We ran r²SCAN on trigonal WHfN [No. 156] and found that its ⟨ρλ⟩ (orientational average) is 12.97 10⁻¹⁶ Ω m², its in-plane ρ0 × λ (⊥ c) is 13.32 10⁻¹⁶ Ω m², its ρ0λ along c is 12.31 10⁻¹⁶ Ω m², its Voigt-Reuss-Hill Poisson ratio ν_VRH is 0.281, its polycrystalline P-wave velocity is 5.366 km/s and its aggregate shear-wave velocity VS is 2.964 km/s.

We ran r²SCAN on trigonal WHfSi [No. 156] and found that its ⟨ρλ⟩ (orientational average) is 22.17 10⁻¹⁶ Ω m², its in-plane ρ0 × λ (⊥ c) is 17.79 10⁻¹⁶ Ω m², its ρ0λ along c is 43.75 10⁻¹⁶ Ω m², its Voigt-Reuss-Hill Poisson ratio ν_VRH is 0.403, its polycrystalline P-wave velocity is 4.118 km/s and its aggregate shear-wave velocity VS is 1.661 km/s.

When tetragonal TiIr2W [No. 123] is calculated with GGA-PBEsol, the ⟨ρλ⟩ (orientational average) is 7.274 10⁻¹⁶ Ω m², the in-plane ρ0 × λ (⊥ c) is 6.892 10⁻¹⁶ Ω m², the ρ0λ along c is 8.181 10⁻¹⁶ Ω m², the Voigt-Reuss-Hill Poisson ratio ν_VRH is 0.314, the polycrystalline P-wave velocity is 5.160 km/s and the aggregate shear-wave velocity VS is 2.686 km/s.

When hexagonal AlNi [No. 187] (constrained to the TiAl lattice) is calculated with GGA-PBE, the ⟨ρλ⟩ (orientational average) is 11.39 10⁻¹⁶ Ω m², the in-plane ρ0 × λ (⊥ c) is 13.87 10⁻¹⁶ Ω m² and the ρ0λ along c is 8.385 10⁻¹⁶ Ω m².

When hexagonal NbTaC2 [No. 187] is calculated with GGA-PBEsol, the ⟨ρλ⟩ (orientational average) is 7.107 10⁻¹⁶ Ω m², the in-plane ρ0 × λ (⊥ c) is 6.224 10⁻¹⁶ Ω m², the ρ0λ along c is 9.924 10⁻¹⁶ Ω m², the Voigt-Reuss-Hill Poisson ratio ν_VRH is 0.316, the polycrystalline P-wave velocity is 6.531 km/s and the aggregate shear-wave velocity VS is 3.389 km/s.

When tetragonal Cu2AgRh [No. 123] is calculated with r²SCAN, the ⟨ρλ⟩ (orientational average) is 8.243 10⁻¹⁶ Ω m², the in-plane ρ0 × λ (⊥ c) is 8.372 10⁻¹⁶ Ω m², the ρ0λ along c is 7.997 10⁻¹⁶ Ω m², the Voigt-Reuss-Hill Poisson ratio ν_VRH is 0.379, the polycrystalline P-wave velocity is 4.677 km/s and the aggregate shear-wave velocity VS is 2.067 km/s.

We ran GGA-PBEsol on NbTiCN [P3m1] and found that its ⟨ρλ⟩ (orientational average) is 10.22 10⁻¹⁶ Ω m², its in-plane ρ0 × λ (⊥ c) is 9.332 10⁻¹⁶ Ω m², its ρ0λ along c is 12.61 10⁻¹⁶ Ω m², its Voigt-Reuss-Hill Poisson ratio ν_VRH is 0.314, its polycrystalline P-wave velocity is 8.119 km/s and its aggregate shear-wave velocity VS is 4.226 km/s. Experimentally, NbTiCN (alloy, Fm-3m) has a Poisson's ratio of 0.22 (sound velocity).

When tetragonal AlW2Ti [No. 123] is calculated with GGA-PBEsol, the ⟨ρλ⟩ (orientational average) is 9.886 10⁻¹⁶ Ω m², the in-plane ρ0 × λ (⊥ c) is 17.21 10⁻¹⁶ Ω m², the ρ0λ along c is 5.341 10⁻¹⁶ Ω m², the Voigt-Reuss-Hill Poisson ratio ν_VRH is 0.305, the polycrystalline P-wave velocity is 5.071 km/s and the aggregate shear-wave velocity VS is 2.686 km/s.

We ran GGA-PBEsol on tetragonal Ru2AgNi [No. 123] and found that its ⟨ρλ⟩ (orientational average) is 5.440 10⁻¹⁶ Ω m², its in-plane ρ0 × λ (⊥ c) is 4.855 10⁻¹⁶ Ω m², its ρ0λ along c is 7.170 10⁻¹⁶ Ω m², its Voigt-Reuss-Hill Poisson ratio ν_VRH is 0.339, its polycrystalline P-wave velocity is 5.593 km/s and its aggregate shear-wave velocity VS is 2.758 km/s.

We ran GGA-PBEsol on hexagonal VTaC2 [No. 187] (constrained to the TaNbC2 lattice) and found that its ⟨ρλ⟩ (orientational average) is 9.261 10⁻¹⁶ Ω m², its in-plane ρ0 × λ (⊥ c) is 7.797 10⁻¹⁶ Ω m² and its ρ0λ along c is 14.83 10⁻¹⁶ Ω m².

When trigonal MoHfSi [No. 156] is calculated with GGA-PBEsol, the ⟨ρλ⟩ (orientational average) is 13.60 10⁻¹⁶ Ω m², the in-plane ρ0 × λ (⊥ c) is 10.99 10⁻¹⁶ Ω m², the ρ0λ along c is 25.96 10⁻¹⁶ Ω m², the Voigt-Reuss-Hill Poisson ratio ν_VRH is 0.370, the polycrystalline P-wave velocity is 4.720 km/s and the aggregate shear-wave velocity VS is 2.147 km/s.

When Ti2RuAl [P3m1] is calculated with GGA-PBEsol, the ⟨ρλ⟩ (orientational average) is 11.80 10⁻¹⁶ Ω m², the in-plane ρ0 × λ (⊥ c) is 9.329 10⁻¹⁶ Ω m², the ρ0λ along c is 25.16 10⁻¹⁶ Ω m², the Voigt-Reuss-Hill Poisson ratio ν_VRH is 0.328, the polycrystalline P-wave velocity is 5.972 km/s and the aggregate shear-wave velocity VS is 3.021 km/s.

We ran r²SCAN on orthorhombic AlCu [No. 59] (remark: doubtful) and found that its ⟨ρλ⟩ (orientational average) is 11.71 10⁻¹⁶ Ω m².

We ran r²SCAN on tetragonal HfZrCN [No. 123] and found that its ⟨ρλ⟩ (orientational average) is 11.50 10⁻¹⁶ Ω m², its in-plane ρ0 × λ (⊥ c) is 11.88 10⁻¹⁶ Ω m², its ρ0λ along c is 10.82 10⁻¹⁶ Ω m², its Voigt-Reuss-Hill Poisson ratio ν_VRH is 0.196, its polycrystalline P-wave velocity is 7.210 km/s and its aggregate shear-wave velocity VS is 4.435 km/s.

When AgNiSn2 [P-3m1] is calculated with r²SCAN, the ⟨ρλ⟩ (orientational average) is 11.19 10⁻¹⁶ Ω m², the in-plane ρ0 × λ (⊥ c) is 9.631 10⁻¹⁶ Ω m², the ρ0λ along c is 16.54 10⁻¹⁶ Ω m², the Voigt-Reuss-Hill Poisson ratio ν_VRH is 0.316, the polycrystalline P-wave velocity is 4.041 km/s and the aggregate shear-wave velocity VS is 2.094 km/s.

We ran GGA-PBEsol on RuRhAl2 [P4/mmm] and found that its ⟨ρλ⟩ (orientational average) is 10.65 10⁻¹⁶ Ω m², its in-plane ρ0 × λ (⊥ c) is 10.62 10⁻¹⁶ Ω m², its ρ0λ along c is 10.72 10⁻¹⁶ Ω m², its Voigt-Reuss-Hill Poisson ratio ν_VRH is 0.263, its polycrystalline P-wave velocity is 6.828 km/s and its aggregate shear-wave velocity VS is 3.875 km/s.